Computed values

DFT (PBEsol) run on monoclinic zirconium oxide (P21/c, monoclinic) finished: mean atomic volume = 12 Å3/atom [experimental value: volume = 11.70 Å³/atom (diffraction)]
SevenNet-l3i5 (machine-learned potential) run on protactinium(IV) bromide (PaBr4) (I41/amd, tetragonal) finished: mean atomic volume = 33 Å3/atom [experimental value: volume = 30.98 Å³/atom (diffraction)]